Within r²SCAN+U, GdMo5O8 (P21/c) is found to have a rigidity modulus of 57 GPa and an elastic modulus of 146 GPa.

GdCuMg14Se16 (Fmm2) was studied in r2SCAN (remark: the magnetic order is undecided), where its maximum on-site magnetic moment equals 6.97 μB, its magnetization equals 0.12 T and its energy gain of the FM state over the most stable alternative spin configuration equals -0.4 meV per magnetic atom.

FeGeSi30 (P1) was studied in r2SCAN, where its K0 equals 96 GPa.

Ba3Ca3IrGa2 (P-62m) was studied in r2SCAN, where its ρ_calc equals 4.68 g cm⁻³, its ΔE vs. competing phases equals 106 meV atom⁻¹, its E_coh equals 3.08 eV atom⁻¹ and its DOS at EF equals 0.75 per eV per atom.

Within r2SCAN, Ti2TaOs2Au2 (I4/mmm) is found to have an average volume per atom of 16 Å^3/atom.

AgSc3S4Cl2 (P1) was studied in r2SCAN, where its K0 equals 36 GPa.

CsFe6Co14Ga10 (P-4m2) was studied in r2SCAN (remark: the magnetic order is undecided), where its magnetic moment per atom equals 1.1 μB/atom.

Within HSE06, Cu2ReO5 (C2/m) is found to have a calculated min. direct gap of 1.59 eV, a ρ_calc of 5.55 g cm⁻³ and a ΔE vs. competing phases of 78 meV atom⁻¹.

Within r2SCAN, Sr2Hf3O8 (C2/m) is found to have an average volume per atom of 15 Å^3/atom.

Mg24CrV5O30 (P-1) was studied in r²SCAN+U (remark: the magnetic order is undecided), where its magnetic moment per atom equals 0.0 μB/atom.

The (20-21) surface plane of Hf2GaN (P63/mmc) was studied in r2SCAN, where its specific surface energy equals 1.8 J m-2.

Within r2SCAN, CaLu2O4 (Pnma) is found to have a K0 of 127 GPa.

Within r2SCAN, Mg2Ti9N10 (P-3m1) is found to have a formation enthalpy of -1.8 eV atom⁻¹.

Within r2SCAN, NbMoO4 (P21) is found to have a magnetic moment per atom of 0.0 μB/atom.

CsBaH3 (Pnma) was studied in an estimate of Ce³⁺'s light (r²SCAN+U ΔSCF and a learned potential's force constants), where its predicted Stokes shift ΔS of the Ce³⁺ activator equals 0.33 eV and its est. emission FWHM per band (Ce³⁺ doublet, 300 K) equals 314 meV.

Within r2SCAN, H_i in ordered Ba0.5Ca0.5UPt2 (P2/c) is found to have a binding energy of an extra hydrogen atom to the host lattice of 0.51 eV, a ΔV_rel(H_i) of 5.8 Å³ and a change in total cell magnetisation on addition of one hydrogen atom of 0.03 μB.

Within r²SCAN+rVV10, KLa4Ti12Bi18 (Cmmm) is found to have a calculated energy gap of 0.0 eV.

Pt13B2 (P-1) was studied in r2SCAN, where its formation enthalpy equals -0.1 eV atom⁻¹.

Within r2SCAN, AlTi4Ge2AsO16 (Pmma) is found to have a calculated energy gap of 1.6 eV.

Within HSEsol, SrCu16Be7SnSi7Te32 (Cmm2) is found to have a formation enthalpy of -0.3 eV atom⁻¹.

Within RPBE, the (001) surface plane of Fe2Pd5Pt2 (C2/m) (slab: large) is found to have a RPBE ΔE_ads(*O) of 2.03 eV.

Within r2SCAN, the (01-12) surface plane of Cd16PdTe16 (R3m) (remark: perhaps lowered by a distortion) is found to have a specific surface energy of 0.4 J m-2.

Within r²SCAN+rVV10, the (010) surface plane of GdCuHg10Se4S8 (P1) is found to have a specific surface energy of 0.4 J m-2.

Na2Ca3H2(PO4)2 (P21/c) was studied in HSE06, where its calculated energy gap equals 5.7 eV.